Calculated properties

Task: estimate the DFT-PBEsol result for CrMnO₄ (space group Cmmm, no. 65) (at p = 5 GPa).
Answer: mean atomic volume 9.0 Å3/atom
Measurements on CrMnO4 (Cmcm) at ambient pressure find a volume of 12.84 Å³/atom (298 K, diffraction).

Q: What does r²SCAN+D3(BJ) give for HfS₃Se₇Ti₄ (space group P3m1, no. 156)?
A: The mean atomic volume is 21.6 Å3/atom.

Q: What does PET-OMat-S+D3(BJ) (machine-learned potential) give for wurtzite AlN (space group P6₃mc, no. 186)?
A: The mean atomic volume is 10.4 Å3/atom.
Experiment gives AlN (P63mc) a volume of 10.43 Å³/atom (diffraction).

Task: estimate the WC result for Al₂AsSb (space group R3m, no. 160).
Answer: mean atomic volume 26.3 Å3/atom

Task: estimate the PET-MAD-S 1.6+D3(BJ) (machine-learned potential) result for TiS3 (space group P21/m) (+1.5% biaxial strain in the (001) plane).
Answer: mean atomic volume 18.8 Å3/atom
As measured, unstrained TiS3 (P21/m) has a volume of 18.12 Å³/atom (293 K, diffraction).

Q: What does PET-OMat-S (machine-learned potential) give for CrO₆W (space group P4/mmm, no. 123) (at p = 3 GPa)?
A: The mean atomic volume is 13.4 Å3/atom.

Q: What does DFT-PBE give for Hf10CrSb5 (space group I422)?
A: The mean atomic volume is 21.2 Å3/atom.

Task: estimate the MACE-MPA-0 (machine-learned potential) result for vacancy-ordered double perovskite Cs₂I₆Te.
Answer: mean atomic volume 49.5 Å3/atom

Q: What does rigid-ion Morse (force field) give for Ge₃O₈Si (space group Immm, no. 71) (ε_biax = -2% in the (001) plane)?
A: The mean atomic volume is 8.9 Å3/atom.

Task: estimate the DFT-PBE result for MoO₆W (space group P4mm, no. 99) (ε_biax = -2.4% in the (001) plane).
Answer: mean atomic volume 14.5 Å3/atom

Task: estimate the DFT (LDA) result for InNaO (space group P4/mmm, no. 123).
Answer: mean atomic volume 15.8 Å3/atom

Q: What does DFT-PBEsol give for Li2NbBiO6 (space group R3)?
A: The mean atomic volume is 12.8 Å3/atom.

Task: estimate the PET-MAD-S 1.6 (machine-learned potential) result for NbO₈Ti₃ (space group C2/m, no. 12).
Answer: mean atomic volume 10.8 Å3/atom

Task: estimate the DFT-r2SCAN result for O₈TiZr₃ (space group Pmmm, no. 47).
Answer: mean atomic volume 10.6 Å3/atom

Task: estimate the DFT-r2SCAN result for VCl (space group Fm-3m) (remark: not the ground state).
Answer: mean atomic volume 19.0 Å3/atom

Task: estimate the DFT (LDA) result for InGa3Se3S (space group P3m1) (+1% uniaxial strain along [0001]).
Answer: mean atomic volume 24.1 Å3/atom

Task: estimate the DFT-PBE result for BaO₆SrZr₂ (space group P4/mmm, no. 123).
Answer: mean atomic volume 15.0 Å3/atom

Task: estimate the DFT-PBE result for CuI₂Na (space group P4/mmm, no. 123).
Answer: mean atomic volume 28.5 Å3/atom

Q: What does MACE-MPA-0 (machine-learned potential) give for CuMg₅O₆ (space group C2/m, no. 12)?
A: The mean atomic volume is 9.7 Å3/atom.

Q: What does r²SCAN+rVV10 give for 1T-PtSe2 (space group P-3m1) (remark: doubtful: it relaxed to a cell whose proportions differ from the given one's by over 8%)?
A: The mean atomic volume is 21.2 Å3/atom.
When it is measured, the volume is 20.18 Å³/atom (diffraction).

Q: What does PET-MAD-S 1.6 (machine-learned potential) give for AlGaN₂ (space group Cm, no. 8)?
A: The mean atomic volume is 10.9 Å3/atom.

Q: What does WC give for MgN₂Sn (space group P3m1, no. 156)?
A: The mean atomic volume is 14.0 Å3/atom.

Task: estimate the PET-OMAD-S (machine-learned potential) result for Ba₂Br₆Mg (space group P3̄m1, no. 164).
Answer: mean atomic volume 32.9 Å3/atom

Q: What does PET-OMat-S (machine-learned potential) give for C₆MoNbRu₄ (space group P6̄m2, no. 187)?
A: The mean atomic volume is 10.2 Å3/atom.